Computed values

- CaHgSb (calcium mercury antimonide) (P-62m, no. 189): DFT (PBEsol) crystal density 7.403 g/cm3, average nearest-neighbor distance 3.080 Å, cell parameter a 7.975 Å, c-axis length 4.428 Å, mean bond length between the Sb site and its 9 nearest neighbours 3.157 Å
- Hg6Sb3As (R-3m, no. 166): r2SCAN meta-GGA crystal density 8.983 g/cm3, average nearest-neighbor distance 2.827 Å, cell parameter a 9.234 Å, c-axis length 12.35 Å, mean bond length between the Hg site and its 8 nearest neighbours 3.153 Å
- Al2PCl2Br (P2/m): PBE+D3(BJ) crystal density 2.476 g/cm3, average nearest-neighbor distance 2.263 Å, cell parameter a 6.676 Å, lattice parameter b 3.746 Å, c-axis length 12.85 Å, lattice angle β of the conventional cell 100.3 deg
- Li-Ca-Mg compound LiCa2Mg (Fm-3m, no. 225), -1% biaxial strain in the (001) plane: DFT (PBE) crystal density 1.480 g/cm3, average nearest-neighbor distance 3.438 Å, shortest Li–neighbor distance in the first coordination shell 3.438 Å, distance from Li to its farthest first-shell neighbor 3.438 Å, strain component in the direction normal to (001) 1.465 %
- InGaPSb (Pm, no. 6): DFT (PBEsol) crystal density 5.224 g/cm3, average nearest-neighbor distance 2.506 Å, cell parameter a 6.003 Å, lattice parameter b 4.218 Å, c-axis length 8.467 Å, lattice angle β of the conventional cell 90.07 deg
- Lu2AlGaO6 (lutetium aluminum gallium oxide) (Cm, no. 8): DFT (PBEsol) crystal density 7.485 g/cm3, average nearest-neighbor distance 1.957 Å, cell parameter a 12.32 Å, lattice parameter b 3.124 Å, c-axis length 6.556 Å, lattice angle β of the conventional cell 107.4 deg
- W3NbS4Se4 (P-6m2, no. 187): PBE+D3(BJ) crystal density 7.990 g/cm3, average nearest-neighbor distance 2.486 Å, cell parameter a 3.252 Å, c-axis length 24.70 Å, mean bond length between the Nb site and its 6 nearest neighbours 2.455 Å
- Cu2TeSe (P3m1): DFT (PBEsol) crystal density 6.613 g/cm3, average nearest-neighbor distance 2.455 Å, cell parameter a 3.997 Å, c-axis length 18.17 Å, average Te-site bond length (first coordination sphere) 2.544 Å
- Mn-Zn compound MnZn3 (Pm-3m, no. 221): DFT (PBEsol) (remark: not the ground state) crystal density 7.996 g/cm3, average nearest-neighbor distance 2.642 Å, cell parameter a 3.736 Å, mean bond length between the Mn site and its 12 nearest neighbours 2.642 Å [measured: a = 3.85 Å (L1_2, alpha, stable below 320 C)]
- Re2MoO9 (Cmmm): DFT (PBEsol) crystal density 5.823 g/cm3, average nearest-neighbor distance 1.870 Å, cell parameter a 7.305 Å, lattice parameter b 12.74 Å, c-axis length 3.752 Å, mean bond length between the Re site and its 6 nearest neighbours 1.873 Å
- Rb5AgTe3 (P-62m): DFT (PBEsol) crystal density 3.579 g/cm3, average nearest-neighbor distance 3.206 Å, cell parameter a 9.688 Å, c-axis length 5.240 Å, average Rb-site bond length (first coordination sphere) 3.635 Å
- Cd2AsBr (P3m1, no. 156): PBE+D3(BJ) crystal density 5.094 g/cm3, average nearest-neighbor distance 2.643 Å, cell parameter a 4.468 Å, c-axis length 7.158 Å, mean bond length between the Br site and its 3 nearest neighbours 2.889 Å
- Fe-Co-Au compound Fe2Co3Au3 (P4mm, no. 99): DFT (PBEsol) crystal density 13.77 g/cm3, average nearest-neighbor distance 2.510 Å, cell parameter a 3.825 Å, c-axis length 7.246 Å, mean bond length between the Au site and its 12 nearest neighbours 2.755 Å
- Zn2InAlO5 (zinc indium aluminum oxide) (P6_3/mmc, no. 194): DFT (PBEsol) crystal density 5.702 g/cm3, average nearest-neighbor distance 1.949 Å, cell parameter a 3.258 Å, c-axis length 22.34 Å, mean bond length between the Al site and its 5 nearest neighbours 1.882 Å [measured: a = 3.295, c = 22.56 Å ((1,2)-type)]
- NiCo3Si4 (R3): DFT (PBE) crystal density 6.572 g/cm3, average nearest-neighbor distance 2.325 Å, cell parameter a 6.277 Å, c-axis length 7.727 Å, mean bond length between the Ni site and its 13 nearest neighbours 2.545 Å
- MoO3-II: rVV10 crystal density 4.626 g/cm3, average nearest-neighbor distance 1.777 Å, cell parameter a 3.945 Å, lattice parameter b 3.715 Å, c-axis length 7.247 Å, lattice angle β of the conventional cell 103.3 deg [measured: a = 3.954, b = 3.687, c = 7.095 Å (on the paper's own axes); MoO3 (molybdite, Pnma): density = 4.72 g/cm³]